Formula, Symmetry, System, Theory, Remark, Result, observed
monoclinic ordered Ta0.5Nb0.5As0.25P0.75, "Cm, #8", -, r²SCAN, -, cell volume per atom 16.2 Å³/atom, -
β-FeB, Pnma, "(001) surface, 7.9 Å film", GGA-PBEsol, -, work function φ 4.84 eV, FeB (Pnma): work function 3.6 eV
orthorhombic Ga2InP3(0 1 0), "Imm2, #44", 11.8 Å slab, LDA, -, calculated minimum direct band gap 1.409 eV, -
GaAlNP, P3m1, -, GGA-PBE, -, E_form -0.38 eV/atom, -
cubic ordered Mg0.75Zn0.25O, "P-43m, #215", -, PET-OMat-S (machine-learned potential), -, bulk modulus K 117 GPa, -
trigonal ordered MoSe0.25Te1.75, "P3m1, #156", "neutral point defect H_i, 36 atoms per supercell, pure elements as reference", LDA, doubtful: it includes the strain energy of another functional's geometry, formation energy E_f 0.40 eV, -
InGaSeTe, R3m, "sheet, 2 layers", r²SCAN+D3(BJ), doubtful, valence band maximum below the vacuum level 4.97 eV, -
tetragonal Ga2Zr3(1 0 0), "P4/mbm, #127", 3.6 Å slab, GGA-PBEsol, -, work function φ 3.88 eV, -
orthorhombic WCu2S2Se2, "Fmm2, #42", -, MACE-MPA-0+D3(BJ) (machine-learned potential), -, lowest q = 0 optical phonon frequency ν_opt (minus sign if imaginary) 74.38 cm^-1, -
ilmenite SnCdO3(0001), -, 10.0 Å slab, GGA-PBEsol, -, valence band maximum below the vacuum level 6.45 eV, -
zinc-blende AlN(1 1 0), -, 10.9 Å slab, GGA-PBE, -, electron affinity χ 3.04 eV, "AlN (phase not stated): electron affinity 1.9 eV (clean surface, approximate)"
cubic Ag4La3Li, "Im-3m, #229", -, GGA-PBEsol, -, density of states within about 0.4 eV of the Fermi energy 0.876 states/eV per atom, -
hexagonal ReB2, "P63/mmc, #194", -, GGA-PBEsol, -, density of states within about 0.4 eV of the Fermi energy 0.208 states/eV per atom, -
Al7Te10, R32, -, GGA-PBEsol, -, lattice parameter along the a axis 14.41 Å; c 17.89 Å, "a = 14.395, c = 17.932 Å (crystal structure determination)"
zinc-blende ZnSe, F-43m, "(110) surface, 8.0 Å film", GGA-PBE, doubtful: it includes the strain energy of another functional's geometry, γ_surf 0.30 J/m², "surface energy 0.6 J/m² ((110) face, fracture energy, fracture experiments)"
Ir, -, "(001) film, about 10 Å thick, with Co for the outermost Ir", vdW-DF, -, magnetic moment 0.81 Bohr magnetons per atom, -
Si4C3Ge, P-43m, -, GGA-PBE, doubtful, density of states within about 0.4 eV of the Fermi energy 0.126 states/eV per atom, -
HfTi3O8, C222, -, GGA-PBE, -, cell volume per atom 12.3 Å³/atom, -
tetragonal Al3PAs2(1 0 0), "I-4m2, #119", 9.9 Å slab, PBE+D3, -, electron affinity χ 4.62 eV, -
trigonal Ge2Al2S5, "P-3m1, #164", "ultrathin sheet, 2 ML", r²SCAN, doubtful, density of states within about 0.2 eV of the Fermi energy 0.025 states/eV per atom, -
orthorhombic Al6Ni3Co2Ir, "Fmmm, #69", "point defect Rh_Ni (8-fold site), 1 out of 6", GGA-PBE, -, lattice parameter along the a axis 5.779 Å; b 5.779 Å; c 17.83 Å; avg. dopant–NN distance (8 neighbors) 2.545 Å; change in average atomic volume 0.794 %, -
SiGe, R-3m, "(0001) surface, 12.9 Å film, hydrogen-capped", PBE0@PBE, -, electron affinity χ 3.03 eV, -
CoPd3Ge2Si2, Pm, -, SevenNet-0 (machine-learned potential), -, bulk modulus K 127 GPa, -
rhombohedral HgBaO2(11-20), "R-3m, #166", 6.3 Å slab, PBEsol+D3(BJ), -, electron affinity χ 1.41 eV, -
orthorhombic AlIn2P3, "Imm2, #44", -, GGA-PBEsol, -, lattice parameter along the a axis 4.054 Å; b 12.15 Å; c 5.730 Å; density 4.112 g/cm^3; average nearest-neighbour interatomic distance 2.422 Å; minimum distance between any two atoms 2.359 Å, -
trigonal HfSiC2(11-20), "P3m1, #156", 8.4 Å slab, HSE06@PBE, -, valence band maximum below the vacuum level 4.18 eV, -
monoclinic Ga2AlB3N6, "Cm, #8", -, GGA-PBEsol, -, mean bond length at the Ga site for 4-fold coordination 1.874 Å; mean bond length at the Al site for 4-fold coordination 1.825 Å, -
1T-HfSe2, -, "ultrathin sheet, 4 ML", PBE+D3(BJ), -, valence band maximum below the vacuum level 5.44 eV, -
CoNiB2, Amm2, -, WC, doubtful: it includes the strain energy of another functional's geometry, E_form -0.35 eV/atom, -
trigonal YLaO3, "P-3m1, #164", "point defect F_O (next to 4 Y), 4.17% F doping", GGA-PBEsol, -, lattice parameter along the a axis 3.786 Å; c 11.83 Å; avg. dopant–NN distance (4 neighbors) 2.362 Å; change in average atomic volume 0.413 %, -
monoclinic TiMgO3(0 0 1), "C2/m, #12", 6.4 Å slab, GGA-PBEsol, -, calculated minimum direct band gap 3.093 eV, bulk TiMgO3 (R-3): band gap 3.7 eV (298 K)
cubic BAs, F-43m, "(110) surface, 16.9 Å film", PBE+D3(BJ), doubtful: it includes the strain energy of another functional's geometry, γ_surf 1.90 J/m², -